Computed values

DFT-r2SCAN predicts that AlN (F-43m) (-1.5% uniaxial strain along [111], other dimensions held) has a theoretical minimum direct band gap of 4.942 eV. In experiments on AlN (F-43m), the smallest direct gap is 5.93 eV (film, spectroscopic ellipsometry).
DFT-PBEsol gives triclinic MgGaAlSeSTe$_{2}$ (P1, No. 1) (biaxial ε$_{∥}$ = +1%, (010) plane) a theoretical E$_{gap}$ of 1.73 eV.
r2SCAN-L predicts that tetragonal Mg$_{4}$RhCu (P4/mmm, No. 123) has a mean atomic volume of 17.0 Å³/atom.
DFT (LDA) predicts that tetragonal Mg$_{3}$Au$_{2}$In (P4/mmm, No. 123) has an incompressibility of 75 GPa.